Ge2Ni2Zr [I4/mmm, No. 139] / optB88-vdW / volume 15.2 Å^3/atom
Pt8Ni2ZnHg [I4/mmm] / PBEsol / volume 14.5 Å^3/atom
Pd5Sn [C2/m] / r²SCAN-L / volume 16.0 Å^3/atom
Ba2O6YZr [C2/m, No. 12], -1.2% biaxial strain in the (001) plane / MACE-MPA-0 (machine-learned potential) / volume 16.2 Å^3/atom
AuPtTi6 [Pm-3, No. 200] / PBEsol / volume 15.7 Å^3/atom
AlCo4Nb [F-43m, No. 216] / MACE-MPA-0 (machine-learned potential) / volume 12.2 Å^3/atom
Ba2LuO6P [Fm-3m, No. 225] / MACE-MPA-0+D3(BJ) (machine-learned potential) / volume 12.5 Å^3/atom
Ca2HgNP [P4/mmm, No. 123] / HSE06 / volume 19.8 Å^3/atom
MgNbPt2 [Cmmm, No. 65] / MS-PBEl / volume 15.7 Å^3/atom
cubic perovskite strontium metasilicate / rigid-ion Morse (force field) / volume 10.5 Å^3/atom; vs experiment: SrSiO3 (C2/c): volume = 14.87 Å³/atom (293 K, diffraction)
body-centered tetragonal indium / GAM (remark: doubtful) / volume 27.3 Å^3/atom; vs experiment: volume = 26.02 Å³/atom (diffraction)
Al2KRbSe4 [Pm, No. 6] / PBEsol / volume 33.7 Å^3/atom
KCuSe [Cmcm] / r2SCAN / volume 34.3 Å^3/atom; vs experiment: KCuSe (P63/mmc): volume = 24.06 Å³/atom (diffraction)
KSe2Y [R3m, No. 160] / r2SCAN / volume 29.3 Å^3/atom
V4Se3S5 [Cm] / r²SCAN+D3(BJ) / volume 18.9 Å^3/atom
AgF2K [P63/mmc, No. 194] / optB88-vdW / volume 16.9 Å^3/atom